Formula	Space group	Functional	Mean atomic volume [Å^3/atom]	lab value
Fe3 Ni12 Zn1	P4/mmm	r2SCAN meta-GGA	10.9	-
V3WIr4	Cmmm	r2SCAN meta-GGA	14.0	-
Al4 Co1 Gd2 Sn2	I4/mmm	r2SCAN meta-GGA	20.6	-
P4 Ru1 Si4	P1	r²SCAN+rVV10	16.7	-
Ag1 Te2	Pa-3	r²SCAN+rVV10	28.1	-
K4 Te4 Zr1	P42/nmc	r²SCAN+rVV10	41.4	-
B2 Fe3	P4/mbm	r2SCAN meta-GGA	8.8	-
Cs2(N3)Cl	P4/mbm	r²SCAN+rVV10	25.2	-
Pb1 Se2 Tl1	R-3m	rev-vdW-DF2	28.6	-
Na2 O2	P-62m	r2SCAN meta-GGA	12.1	volume 12.48 Å³/atom (diffraction)
Cu4 Sn4 Tb3	Immm	r²SCAN+rVV10	20.3	-
Au1 Ga1 Hf1	P-6m2	r2SCAN meta-GGA	18.1	-
Ba1 H2 S2	P-3m1	r²SCAN+rVV10	24.6	-
Al2 Mg1 Se4	I-4	r²SCAN+rVV10	25.1	-
Al1 O6 Ta1 Ti1	P42nm	r2SCAN meta-GGA	10.3	-
Cu2 F2 O1	Fddd	r²SCAN+U	14.5	-
ordered Ba0.75Ca0.25O	Amm2	r2SCAN meta-GGA	20.1	-
Sc2Mn3Al	C2	r2SCAN meta-GGA	17.6	-
N1 Ni2 Zr6	C2/m	r2SCAN meta-GGA	18.0	-
Ca1 Cu2 Mg2	C2/m	r2SCAN meta-GGA	21.3	-
Sb4 V5	I4/m	r2SCAN meta-GGA	20.5	-
Ge4 V5	Pnma	GGA-PBEsol	13.8	-
Ir13 Ni3	Amm2	r2SCAN meta-GGA	13.7	-
CaVO2	R-3m	r²SCANh	11.5	-
Co2 Hf4 In4 Sn1	P2/m	r2SCAN meta-GGA	19.9	-
WC-type ZrS	-	r2SCAN meta-GGA	17.9	ZrS (P4/nmm): volume 19.88 Å³/atom (diffraction)
ordered MgGe0.5Si0.5N2	Pc	HSE06 hybrid DFT	11.1	-
Ag3 Bi2 K3	R-3m	r²SCAN+rVV10	31.0	-
B4 O11 Sc2 Sr2	P-1	r2SCAN meta-GGA	11.6	volume 11.60 Å³/atom (diffraction)
Cu2 Fe5 Li5 O12	C2	r2SCAN meta-GGA	9.2	-
SrNb2O6	C2/c	r2SCAN meta-GGA	12.9	SrNb2O6 (P21/c): volume 13.18 Å³/atom (diffraction)
MgRuO4	Cmcm	r2SCAN meta-GGA	12.9	-